DFT results

| Formula | Symmetry | Case | measured | Functional | Remark | Result |
|---|---|---|---|---|---|---|
| (100) antiferrodistortive strontium titanate surface | - | thickness t = 5.5 Å | SrTiO3 (cubic perovskite, Pm-3m): ionisation energy 7.5 eV ((001) face, photoelectron spectroscopy) | PBE | - | ionization potential 5.49 eV |
| BaAu2PbO4 | C2/m | (010) surface, 7.6 Å film | - | r2SCAN | doubtful: it includes the strain energy of another functional's geometry | surface energy 0.40 J/m² |
| (11-20) trigonal InAlSbAs surface | P3m1, #156 | thickness t = 19.7 Å | - | r2SCAN+D3(BJ)-ATM | - | surface energy 0.63 J/m² |
| monoclinic Sc4AlInN6 | C2, #5 | - | - | B3LYP | - | calculated widest gap near the Fermi level 2.656 eV; calculated gap between filled and empty levels 2.656 eV |
| L21 Ni2ZnGe | - | neutral Zn monovacancy, supercell of 32 atoms | - | PBEsol | - | density of states within about 0.4 eV of the Fermi level 0.539 states/eV per atom |
| ZnSiN2 | R3m | (11-20) surface, 9.2 Å film | - | PBE | - | surface energy 0.92 J/m² |
| Mg5In | P-62m | neutral In interstitial, 36-atom cell, Mg-rich | - | PBEsol | - | defect formation energy 2.26 eV |
| monoclinic AlTaO4 (aluminum tantalate) | C2/m, #12 | (001) slab, thickness t = 6.1 Å | - | r2SCAN+D3(BJ)-ATM | - | surface energy 1.04 J/m² |